Computed values

compound & space group & case & theory & remark & result & observed \\
\hline
CaGeRhSi2 & I4mm, No. 107 & - & HSEsol & without LO-TO splitting & highest zone-center phonon 381 cm⁻¹ & - \\
Sc3SnZn2 & P4/mmm, No. 123 & - & DFT-r2SCAN & - & volume 19.8 Å³ per atom & - \\
Co2FeRuSc2Zr2 & I4mm, No. 107 & +2.4% biaxial (001) strain at constant perpendicular cell length & PET-OMat-S (machine-learned potential) & - & energy relative to the unstrained cell 18.20 meV/atom; mean in-plane stress, positive in tension 7.165 GPa & - \\
FeCu2Ga4 & I4/mmm & - & PET-OMat-S (machine-learned potential) & without LO-TO splitting & highest zone-center phonon 274 cm⁻¹ & - \\
BaMnO6SrTe & F-43m, No. 216 & - & DFT-r2SCAN & not the ground state & electron effective mass 0.33 electron masses & - \\
MgZn3Ge4As8 & P1 & - & PET-OMat-S (machine-learned potential) & - & lowest optical phonon at the zone centre (negative if imaginary) 50.88 cm⁻¹ & - \\
wurtzite cadmium selenide & P63mc, No. 186 & under biaxial strain of -1% in the (0001) plane & DFT-PBEsol & - & lattice constant a 4.253 Å; lattice constant c 7.076 Å; density 5.735 g/cm³; mean distance to the nearest neighbour 2.619 Å; shortest distance from Cd to its first shell of neighbours 2.619 Å; longest distance from Cd to its first shell of neighbours 2.628 Å & unstrained CdSe (hexagonal, P63mc): density = 5.68 g/cm³ (single crystal, 293 K); unstrained CdSe (hexagonal, point group 6mm, P63mc): a = 4.3 Å (single crystal) \\
F6PbRu & R-3, No. 148 & - & SevenNet-0 (machine-learned potential) & - & shear modulus (Hill average) 8.17 GPa; Young's modulus (Hill average) 18.96 GPa; elastic constant C11 17.31 GPa; elastic constant C12 -0.88 GPa; elastic constant C13 9.00 GPa; elastic constant C33 24.90 GPa & - \\
O5Sb2Sr2 & C2/m, No. 12 & - & N12 & - & shear modulus (Hill average) 18.62 GPa; Young's modulus (Hill average) 48.50 GPa; Poisson's ratio (Hill average) 0.302; longitudinal speed of sound in a polycrystal 3.564 km/s; transverse speed of sound in a polycrystal 1.897 km/s & - \\
aluminum nitride (AlN) & - & - & DFT-PBEsol & - & shear modulus (Hill average) 119.3 GPa; Young's modulus (Hill average) 299.0 GPa; elastic constant C11 379.9 GPa; elastic constant C12 137.2 GPa; elastic constant C13 107.2 GPa & shear modulus = 130 GPa (polycrystal, ultrasonic), Young's modulus = 350 GPa (hexagonal, ceramic, approximate), C11 = 410 GPa (wurtzite, 300 K), C12 = 149 GPa (wurtzite, 298 K), C13 = 100 GPa \\
Cd2HfO4 & Cmmm, No. 65 & - & WC & - & computed band gap 1.28 eV & - \\
CsMnNaTe2 & I-4m2, No. 119 & - & DFT-r2SCAN & - & volume 36.0 Å³ per atom & - \\